Computed values

compound, space group, functional, remark, result, experiment
TiFeCo4, "F-43m, cubic", DFT-r2SCAN, doubtful, energy of formation -0.16 eV/atom, -
B4 MgS, -, DFT-PBEsol, -, bulk modulus 58 GPa, "MgS (Fm-3m): bulk modulus 78.9 GPa (powder, high-pressure equation of state)"